| Crystal | Symmetry | Theory | Volume per atom [Å³/atom] | experimental value |
|---|---|---|---|---|
| Sc3HfC2Sb2 | P3m1 | PBEsol | 17.3 | - |
| Fe3Mo3Co | I4mm | r2SCAN | 13.3 | - |
| KCrS₂ (potassium chromium disulfide) | No. 164 | r2SCAN | 20.6 | KCrS2 (R-3m): volume 19.99 Å³/atom (diffraction) |
| MgTaN₂ | No. 141 | r2SCAN | 10.2 | - |
| Zr₄NbN₄ | No. 87 | PBEsol | 12.7 | - |
| HfCo₂P₂ | No. 164 | r²SCAN+rVV10 | 13.6 | - |
| Sc6Zn6Sn2Si | C2/m | LDA | 17.3 | - |
| Cd2ZnSeTe2 | Cmc21 | r2SCAN | 30.6 | - |